Calculated properties

Compound & Space group & Case & Method & Remark & Result & measured \\
\hline
TaNbN₂ (tantalum niobium nitride) & Pmm2 & Pmm2 configuration, 50% heteroatomic pairs & PBE & - & lattice constant a 2.890 Å; lattice constant b 2.957 Å; lattice constant c 15.36 Å; density 11.45 g/cm³; mean distance to the nearest neighbour 2.228 Å & - \\
A-type Y₂O₃ & - & under biaxial strain of +1% in the (112̄0) plane & PBEsol & without LO-TO splitting & top optical phonon 502 cm-1 & unstrained Y2O3 (Ia-3): highest zone-centre phonon = 592 cm⁻¹ (powder, Raman) \\